Calculated properties

Experiment gives unstrained SiC (R3m) a volume of 10.33 Å³/atom (diffraction). With PET-OMAD-S (machine-learned potential), we obtain for 4H-silicon carbide (+1.2% biaxial strain in the (0001) plane) an atomic volume of 11 A^3/atom. With PBEsol, we obtain for Pd2AgBi (space group Fm-3m) an atomic volume of 18 A^3/atom. With PBE, we obtain for La4N2O3 (space group P-6m2, hexagonal) (at 3 GPa) an atomic volume of 18 A^3/atom. In experiments on HfO2 (P21/c), the volume is 11.53 Å³/atom (diffraction). With MACE-MPA-0 (machine-learned potential), we obtain for polar orthorhombic hafnia (space group Pca2_1, orthorhombic) an atomic volume of 11 A^3/atom. Measurements on Cu (Fm-3m) find a volume of 11.58 Å³/atom (diffraction). With EAM (force field), we obtain for hcp copper an atomic volume of 12 A^3/atom. Calculations on Co2Pd11Al5 (space group C2/m, monoclinic) with PBE yield an atomic volume of 14 A^3/atom. Calculations on Pd5Co3Ni2 (space group Cmmm, orthorhombic) with MACE-MPA-0 (machine-learned potential) yield an atomic volume of 13 A^3/atom. With PBE, we obtain for SnSi4C5 (space group P3m1, trigonal) (at 1.5 GPa) an atomic volume of 12 A^3/atom.